[LDA] intermetallic Ta4Nb3 [R-3m]: mean atomic volume = 17.2 Å3/atom
[GGA-PBEsol] hexagonal close-packed Ni, +1.5% shear strain between [1-100] and [11-20]: density of states within about 0.2 eV of the Fermi energy = 1.980 states/eV per atom, Fermi-surface average of vF = 2.000 10⁵ m/s, spin polarization near the Fermi level = -82.92 %, maximum site-projected spin moment = 0.673 μ_B, E_strain = 0.800 meV/atom, τ = 1.591 GPa; vs experiment: unstrained Ni (Fm-3m): ordered moment 0.6 μB (for Ni, reduced to saturation at 0 K)
[PET-OMAD-S+D3(BJ) (machine-learned potential)] SrO2 [C2/c]: mean κ_lat (T = 300 K) = 5.307 W m-1 K-1, Tr(κL)/3 at room temperature with zero isotopic mass variance = 5.318 W m-1 K-1
[SevenNet-l3i5 (machine-learned potential)] scandium hafnium gallium carbide Sc3HfGa2C2 [P3m1]: C44 = 61.24 GPa, Poisson's ratio from the Hill-averaged bulk and shear moduli = 0.266, polycrystalline P-wave velocity = 5.362 km/s, shear sound speed (polycrystalline) = 3.027 km/s, θD from elastic constants = 389.2 K
[r²SCAN] barium beryllium nitride Ba2BeN2 [I4/mmm]: cell length a = 4.104 angstrom, lattice parameter c = 12.14 angstrom, D_calc = 5.062 g/cm3, avg. NN distance rNN = 2.006 angstrom, minimum distance from N to its nearest neighbors = 1.543 angstrom, longest N bond length in the first coordination shell = 1.543 angstrom
[HSE] AgCuHgSiS4 [I-4]: calculated minimum direct energy gap = 1.558 eV
[r²SCAN] lithium potassium bismuth chloride LiK2BiCl6 [R3]: D_calc = 3.029 g/cm3, avg. NN distance rNN = 2.711 angstrom, cell length a = 7.367 angstrom, lattice parameter c = 17.73 angstrom, average distance from the K site to its 6 nearest neighbors = 3.273 angstrom
[r²SCAN] wurtzite-derived Mg2PN3: cell length a = 9.712 angstrom, lattice parameter b = 5.645 angstrom, lattice parameter c = 4.692 angstrom, D_calc = 3.140 g/cm3, avg. NN distance rNN = 1.777 angstrom, minimum distance from N to its nearest neighbors = 1.615 angstrom; vs experiment: a = 9.759, b = 5.635, c = 4.743 Å (diffraction, on the paper's own axes)
[rMS-RPBEl] intermetallic ZrCu2Ga [Fm-3m]: calculated electronic band gap = 0.00 eV
[r²SCAN] KAlSeTe [I2_12_12_1], +1.2% uniaxial strain along [010]: E_strain = 0.574 meV/atom, applied uniaxial stress (σ > 0 for tension) = 0.472 GPa
[GGA-PBEsol] ordered AgCl0.75Br0.25 [I-42m], -0.75% uniaxial strain along [001]: lowest Γ-point phonon frequency excluding acoustic modes (imaginary reported as negative) = 15.53 1/cm
[WC] sodium indium sulfide NaInS2 [P-3m1]: electron effective mass m* = 0.18 m_e
[r2SCAN+SOC] W2PtAg [Amm2]: heat of formation = 0.41 eV per atom
[r²SCAN] intermetallic VW [Amm2]: calculated electronic band gap = 0.00 eV
[HSE06+D3] In2TeS4 [C2/m] (remark: without LO-TO splitting): highest phonon wavenumber at q = 0 (without LO–TO splitting) = 360 1/cm
[HSE] intermetallic Mg4ZrAg [P4/mmm]: heat of formation = -0.07 eV per atom
[HSE] WAg3 [Pmmm]: density of states within about 0.2 eV of the Fermi energy = 0.349 states/eV per atom, Fermi-surface average of vF = 6.150 10⁵ m/s, Voigt–Reuss–Hill shear modulus = 45.14 GPa, polycrystalline Young's modulus (Hill) = 121.8 GPa, Poisson's ratio from the Hill-averaged bulk and shear moduli = 0.348, polycrystalline P-wave velocity = 3.951 km/s
[HSE06+D3(BJ)] Hf2TaSe4Te2 [P3m1], -0.5% uniaxial strain along [1-100]: density of states within about 0.2 eV of the Fermi energy = 0.299 states/eV per atom, E_strain = 0.164 meV/atom, applied uniaxial stress (σ > 0 for tension) = -0.482 GPa
[optB86b-vdW] strontium copper oxide SrCu2O2 [I4_1/amd], -1% uniaxial strain along [001]: E_strain = 0.651 meV/atom, applied uniaxial stress (σ > 0 for tension) = -1.429 GPa
[r²SCAN] Hg3BeSeTe3 [Pmm2]: D_calc = 7.332 g/cm3, avg. NN distance rNN = 2.577 angstrom, cell length a = 4.389 angstrom, lattice parameter b = 8.773 angstrom, lattice parameter c = 6.309 angstrom, average distance from the Be site to its 4 nearest neighbors = 2.493 angstrom
[r²SCAN] vanadium arsenide VAs [I4_1md] (remark: without LO-TO splitting): highest phonon wavenumber at q = 0 (without LO–TO splitting) = 298 1/cm
[r²SCAN] PbGeTe4 [I422], -0.5% biaxial strain in the (001) plane: cell length a = 6.884 angstrom, lattice parameter c = 7.889 angstrom, D_calc = 7.021 g/cm3, avg. NN distance rNN = 2.955 angstrom, minimum distance from Te to its nearest neighbors = 2.781 angstrom, longest Te bond length in the first coordination shell = 2.781 angstrom
[PBEsol+D3(BJ)] cesium rubidium thallium chloride Cs2RbTlCl4 [I4/mmm] (remark: doubtful: it includes the strain energy of another functional's geometry): ΔH_mix relative to Rb3TlCl4 (I4/mmm) and Cs3TlCl4 (I4/mmm) = 11.52 meV/atom
[HSE] intermetallic RhIr2Al3 [P4/mmm]: density of states within about 0.2 eV of the Fermi energy = 0.155 states/eV per atom
[SCAN] tantalum tungsten molybdenum carbide TaW2Mo2C5 [P3m1]: density of states within about 0.2 eV of the Fermi energy = 0.264 states/eV per atom
[LAK] Hg2SnGeP4 [I-4]: mean atomic volume = 25.1 Å3/atom
[r²SCAN] intermetallic MgLaCu2 [Fm-3m]: lowest Γ-point phonon frequency excluding acoustic modes (imaginary reported as negative) = 43.87 1/cm
[LDA] intermetallic MoMnIrNi [Pmmm]: density of states within about 0.2 eV of the Fermi energy = 0.826 states/eV per atom, Fermi-surface average of vF = 3.015 10⁵ m/s, spin polarization near the Fermi level = 12.64 %, maximum site-projected spin moment = 1.870 μ_B
[GGA-PBEsol] intermetallic ScGaAl [P-6m2]: lowest Γ-point phonon frequency excluding acoustic modes (imaginary reported as negative) = 97.89 1/cm, phonon-limited in-plane resistivity ρab at room temperature = 23.49 μΩ-cm, phonon-limited electrical resistivity ρc at room temperature = 16.01 μΩ-cm, λ = 0.311, electron mean free path at room temperature = 8.615 nm
[HSE] GaAlB2As3P [Pm]: mean atomic volume = 17.6 Å3/atom
[optB86b-vdW] Rb3AuC4N4 [R3c] (remark: doubtful: it includes the strain energy of another functional's geometry): heat of formation = -0.23 eV per atom
[MACE-MPA-0 (machine-learned potential)] PbCO2Cl [C2/m], +1% biaxial strain in the (010) plane: mean atomic volume = 18.1 Å3/atom